First-principles data

Formula	Space group	Case	observed	Functional	Remark	Calculated VBM–CBM gap [eV]
SrMg2P2	P-3m1, trigonal	(11-20) surface plane, slab thickness = 12.8 Å	-	r2SCAN	-	2.06
ScCo4Sb2	P4_2/mnm, tetragonal	(100) surface plane, slab thickness = 7.3 Å	-	HSE06	-	0.00
SrMgH4	Cmc2_1, orthorhombic	(010) surface plane, slab thickness = 19.9 Å	-	HSE06	-	3.79
InSbO3	R-3, rhombohedral	free-standing 2D crystal, 1L	-	HSE06+D3(BJ)	-	4.46
Sb5Se8	F-43m, cubic	(001) surface plane, slab thickness = 5.8 Å	-	HSE06	-	0.00
ScPd2Cu	I4/mmm, tetragonal	(100) surface plane, slab thickness = 10.1 Å	-	LDA	-	0.00
TiHf2S6	P-31m, trigonal	free-standing 2D crystal, 2-layer-thick film	-	r2SCAN+rVV10	-	0.99
SnBi4S7	Cm	-	-	HSE06	-	0.80
V2IrC	R3m, rhombohedral	(11-20) surface plane, slab thickness = 5.6 Å	-	HSE06	-	0.00
ScGeBiTe4	R3m, rhombohedral	-	-	GW (G0W0 from r2SCAN)	-	1.12
RbCl3	P-1	(100) surface, 5.5 Å film	-	LDA	-	2.45
SrMg4Ga2	Cmmm, orthorhombic	(100) surface plane, slab thickness = 11.3 Å	-	r2SCAN	-	0.00
TiPtAu	-	film with its surfaces parallel to the (001) planes, thickness t ≈ 8 Å (ordered-cell indices), Ag substitution at the outermost Au sites	-	BEEF-vdW	-	0.00
SrMgZn2F8	Cmmm, orthorhombic	(010) surface plane, slab thickness = 3.5 Å	-	vdW-DF	-	3.74
FeSnPb2O6	R3, rhombohedral	-	-	HSE03	doubtful: the run may have ended in a false, metastable or unconverged electronic or spin state	0.00
Sr2RuGa3	P6_3/mmc, hexagonal	-	-	HSE06	-	0.00
Cs4Sn3PbBr12	I4/m, tetragonal	-	-	DD-r2SCANH	-	1.89
ScRhCuSi2	I-4m2, tetragonal	-	-	HSE06	-	0.00
In3N2P	Imm2, orthorhombic	(100) surface plane, slab thickness = 7.4 Å	-	HISS	-	1.84
MoAlSb	I4mm, tetragonal	(100) surface plane, slab thickness = 3.4 Å	-	PBEsol+DMFT	-	0.00
Sr3NBi	P6_3/mmc, hexagonal	-	Sr3NBi (Pm-3m): band gap 0.89 eV (powder, diffuse reflectance)	HISS+SOC	-	0.81
Fe6In2SnPb3	Imm2, orthorhombic	-	-	PBEsol	not the ground state	0.00
HfCrP	P-62m, hexagonal	(10-10) surface plane, slab thickness = 11.4 Å	-	PBEsol+DMFT	-	0.00
Mn4ZnGaC2	P-6m2, hexagonal	(11-20) surface plane, slab thickness = 7.1 Å	-	PBEsol	-	0.00
ScZrTe	P4/nmm, tetragonal	(100) surface plane, slab thickness = 12.2 Å	-	HSE06	-	0.00
TiW2Mn	F-43m, cubic	(110) surface plane, slab thickness = 8.6 Å	-	r2SCAN	doubtful	0.00
Sc2RuSn	-	film with its surfaces parallel to the (110) planes, thickness t ≈ 9 Å (ordered-cell indices), Fe substitution at the outermost Ru sites	-	PBEsol	-	0.00
Zr2Ti3N5	Immm, orthorhombic	-	-	SG4	-	0.00
IrCo2Ni	P-6m2, hexagonal	-	-	r2SCAN	-	0.00
InGaAl3Sb5	Cm	-	-	HSE06	-	1.34
KAuCl2	C2/m, monoclinic	(100) surface plane, slab thickness = 8.1 Å	-	PBEsol	-	3.73
Mn2ZrWO8	Cmmm	(100) surface, 9.7 Å film	-	optB88-vdW	not the ground state	0.00